| compound | symmetry | system | experimental value | functional | remark | result |
|---|---|---|---|---|---|---|
| CsKAl₂F₈ | P-4m2 | 2 + 2 superlattice | - | DFT-PBEsol | - | m_e* 0.55 m_e |
| Mo₂S₃Se | P3m1 | - | - | PBE+D3(BJ) | - | static relative permittivity 13.5 |
| Cu₂NiSn | Cmcm | - | Cu2NiSn (Fm-3m): volume 13.26 Å³/atom (diffraction) | DFT (LDA) | - | volume per atom 13.0 A^3/atom |
| PtSe2 | - | sheet, two layers, turned 180°, Se over a deeper Se | - | DFT-PBE | - | calculated lowest direct bandgap 1.102 eV |
| InGaTe₂ | - | 2D slab, two layers, parallel, Te over a hollow | - | r2SCAN+D3(BJ) | - | unit cell dimension a 4.184 Å; mean nearest-neighbour distance 2.684 Å; distance between the outermost atomic planes 14.01 Å; vertical separation of the two layer centers 8.741 Å |
| ScYInGaN₄ | R3m | 1 + 1 superlattice | - | SevenNet-l3i5 (machine-learned potential) | - | volume per atom 12.4 A^3/atom |
| PdCoSi₂ | Pmmn | - | - | DFT-PBEsol | - | volume per atom 12.5 A^3/atom |
| LiAl3 | I4/mmm | - | - | DFT-PBEsol | - | DOS within ~0.4 eV of E_F 0.344 states/eV per atom |
| WMoCo₆ | P-6m2 | - | - | DFT-PBE | - | ΔH_f -0.08 eV/atom |
| hexagonal ZnTe | P6₃mc | - | ZnTe (F-43m): electron mass 0.13 m_e | DFT-PBEsol | - | m_e* 0.07 m_e |
| SnGeSeS | Pm | 3 + 3 superlattice | - | DFT-HSE06 | doubtful: differences from other cells or methods may come from unequal k-meshes, smearings or other settings | calculated band gap 0.44 eV |
| Ti4AlGaC2 | P-3m1 | 2 + 2 superlattice | - | DFT-PBEsol | - | volume per atom 13.5 A^3/atom |
| PtSSe | - | sheet, two layers, parallel, Se over Se | - | DFT (LDA) | doubtful | ionization potential (IP) 5.87 eV |
| PdRuFe₄ | Cmmm | 1 + 1 superlattice | - | PW91 | - | calculated band gap 0.00 eV |
| InGaSe₂ | - | 2D slab | - | PBE+D3(BJ)+SOC | doubtful | CBM depth below vacuum 4.26 eV |
| TaCuS₂ | P6₃mc | - | - | vdW-DF-cx | - | volume per atom 16.1 A^3/atom |